DFT results

compound; space group; system; functional; remark; result; measured
Ca2In4SO7; R3m, rhombohedral; -; r²SCAN+D3(BJ)-ATM; -; calculated band gap 2.0 eV; -
BiSbSTeSe; Cm, monoclinic; biaxial ε∥ = -1%, (100) plane; r²SCAN+D4; -; "energy difference ΔE with respect to the unstrained lattice 1.442 meV/atom; average in-plane normal stress (+ tensile, − compressive) -0.796 GPa"; -
InSn2Sb; R3m, rhombohedral; -; DFT (r2SCAN); -; cell volume per atom 29 Å3/atom; -
AlIn3GeO8; Cm, monoclinic; -; MACE-MPA-0+D3(BJ) (machine-learned potential); -; formation energy from the elements -2.0 eV per atom; -
CaNiZnAl2; I4mm, tetragonal; -; DFT-PBEsol; -; lowest optical phonon frequency at Γ (imaginary shown as negative) 125.5 cm^-1; -
Al4Se3S3; Cm; +1% uniaxial strain along [001]; PET-OMAD-S+D3(BJ) (machine-learned potential); without LO-TO splitting; ω_max(Γ) 500 cm^-1; -
Y3TiRu4; P4/mmm, tetragonal; -; DFT-PBEsol; -; "lowest optical phonon frequency at Γ (imaginary shown as negative) 51.17 cm^-1; basal-plane ρe-ph at 300 K 8.539 micro-ohm cm; ρph(300 K) along c 13.82 micro-ohm cm; EPC constant λ 0.273; 300 K electron mean free path 11.31 nm"; -
GeSb3; R-3m, rhombohedral; -; hybrid DFT (HSE06); -; mean density of states in a window of roughly ±0.2 eV centred on EF 0.287 states/eV per atom; -
Mg6RhIn2; P-62m; -; PBEsol+DMFT; -; calculated band gap 0.0 eV; -
Sc8Si5C; I-4, tetragonal; -; r²SCAN+D3(BJ); -; mean density of states in a window of roughly ±0.4 eV centred on EF 0.410 states/eV per atom; -
Ca3SnSe4; P4/mmm, tetragonal; -2.4% biaxial (001) strain at constant perpendicular cell length; DFT (r2SCAN); -; "energy difference ΔE with respect to the unstrained lattice 14.58 meV/atom; average in-plane normal stress (+ tensile, − compressive) -3.924 GPa"; -
CdB2SiO6; R-3, rhombohedral; -; DFT-PBEsol; -; cell volume per atom 9 Å3/atom; -
α-quartz SiO2; P3221, trigonal; biaxial ε∥ = -2%, (0001) plane; DD-PBE0; -; calculated direct gap Eg,dir 10.68 eV; unstrained SiO2 (P42/mnm): optical gap = 8.75 eV (single crystal, 290 K, optical absorption threshold)
SrY2F8; C2/m, monoclinic; -1% axial strain in the [001] direction; DFT-PBEsol; -; cell volume per atom 13 Å3/atom; -
B19 VPt; Pmma; -; MACE-MPA-0 (machine-learned potential); without LO-TO splitting; ω_max(Γ) 217 cm^-1; -
HfZr3S8; Pm, monoclinic; -; evGW0@PBEsol; -; calculated band gap 1.9 eV; -
TaNbMo6; P4/mmm, tetragonal; -; DFT (LDA); -; mean density of states in a window of roughly ±0.2 eV centred on EF 0.485 states/eV per atom; -
pyrite-type MgO2; -; -; DFT (r2SCAN); without LO-TO splitting; ω_max(Γ) 910 cm^-1; -
ZrAl2Ga; P4/mmm, tetragonal; -; TPSS; -; "mean density of states in a window of roughly ±0.2 eV centred on EF 0.452 states/eV per atom; average Fermi velocity 7.228 10⁵ m/s"; -
Na3LiH4Se4; P1, triclinic; -; DFT (r2SCAN); -; "lowest optical phonon frequency at Γ (imaginary shown as negative) 43.16 cm^-1; orientationally averaged electronic relative permittivity εr,∞ 2.853; n_avg (long-wavelength limit, mean over directions) 1.689"; -
Cd4BeTe5; R3m, rhombohedral; -1% axial strain in the [0001] direction; DFT (r2SCAN); -; ⟨ε⊥⟩ 0.316 %; -
Ge7Si5C2; R3m, rhombohedral; -; optB88-vdW; -; cell volume per atom 19 Å3/atom; -
Au2CdSnTe4; I-42m, tetragonal; -; DFT-PBEsol; -; "C33 60.15 GPa; C44 20.26 GPa; Voigt-Reuss-Hill Poisson ratio ν_VRH 0.372; isotropic aggregate VP 3.083 km s⁻¹; transverse sound velocity vt of the polycrystalline aggregate 1.390 km s⁻¹; Debye temperature from elastic wave velocities 146.3 K"; -
LaSi2NbO8; I-4m2; -; DFT-PBEsol; -; "G_VRH 66.70 GPa; E_VRH 178.6 GPa; C11 334.3 GPa; C12 51.79 GPa; C13 123.4 GPa"; -